MoSnS3Te [P3m1] / rVV10 (remark: doubtful) / electronic density of states near the Fermi level (within about 0.2 eV): 0.366 states/eV per atom
ordered BaZn1.5Cd0.5O3 [C2] / DFT-HSE06 / formation energy from the elements: -1.78 eV/atom
hexagonal magnesium boron nitride, uniaxial strain ∥ [1-100]: -1.5% / BLYP / calculated lowest direct bandgap: 1.520 eV
ZnCd3O8 [R-3] / WC (remark: doubtful: it includes the strain energy of another functional's geometry) / formation energy from the elements: -0.59 eV/atom
In2CuAgSe3S [P1] / MACE-MPA-0 (machine-learned potential) / average volume per atom: 26.2 A^3/atom
WScAcO6 [P312] / DFT-PBEsol / static k value: 23.8
CuLu3O6 [P-1], uniaxial strain ∥ [100]: +3% / DFT-HSE06 / lowest optical phonon frequency at Γ (imaginary shown as negative): 77.13 cm^-1
SrNiSn3 [Fmm2] / HSEsol / calculated bandgap: 0.00 eV [measured: SrNiSn3 (I4mm): band gap = 0 eV (a metal, no gap)]
cesium hexachloroantimonate [R-3] / DFT (LDA) (remark: doubtful) / harmonic average of the effective mass of holes over crystal directions: 2.003 m₀
CrBr2Cl [P1] / r2SCAN+rVV10 / magnetic moment: 0.75 μ_B/atom
Cs2AuCdI [P4/nmm] / DFT-r2SCAN (remark: without LO-TO splitting) / maximum zone-center phonon frequency (no LO-TO splitting): 121 cm^-1
Y2Ge2O7 [C2/m] / DFT-HSE06 / calculated bandgap: 5.90 eV
PtPdZn8 [P4/m] / DFT-r2SCAN / theoretical density: 9.831 g cm⁻³ / average distance from each atom to its closest neighbor: 2.688 Å / a: 6.056 Å / unit-cell parameter c: 3.797 Å / average nearest-neighbor distance at the 12-coordinate Zn site: 2.702 Å
copper gallium diselenide [P3m1] / LDA (VWN) (remark: doubtful) / average vF: 2.519 10⁵ m/s
InAgP2Se5S [P1] / r2SCAN+D3(BJ) / calculated lowest direct bandgap: 1.354 eV
RuSn2 [I4/mcm] / DFT-PBEsol / average volume per atom: 19.2 A^3/atom [measured: volume = 19.37 Å³/atom (diffraction)]
MoTaN2 [P-6] / PET-OMat-S (machine-learned potential) / lowest optical phonon frequency at Γ (imaginary shown as negative): 136.7 cm^-1
Cu2MgSr [R3m], at the lattice parameters of SrMgZn2 / DFT-HSE06 / electronic density of states near the Fermi level (within about 0.2 eV): 0.416 states/eV per atom / average vF: 7.504 10⁵ m/s
PdPtZr2Ge2 [P-6m2] / PET-OMAD-S (machine-learned potential) / Voigt–Reuss–Hill shear modulus: 51.43 GPa / Young's modulus (Voigt–Reuss–Hill average): 137.9 GPa / elastic stiffness constant C11: 275.8 GPa / elastic stiffness constant C12: 137.1 GPa / elastic stiffness constant C13: 124.4 GPa / elastic stiffness constant C33: 127.8 GPa
Tl2GeSeTe [P21/m] / DFT-PBEsol (remark: doubtful) / average high-frequency dielectric constant: 22.69 / n∞ (orientational average): 4.764
niobium ditelluride [P63/mmc] / HSE06+D3(BJ) / lowest optical phonon frequency at Γ (imaginary shown as negative): 26.72 cm^-1
BiAu3Na2KSb [R3m] / SOGGA / average volume per atom: 25.4 A^3/atom
Nb2Sr2S7 [Cmc21] / DFT-HSE06 / calculated bandgap: 0.93 eV
Y4Ca [I4/m] / PET-OMAD-S (machine-learned potential) / formation energy from the elements: 0.08 eV/atom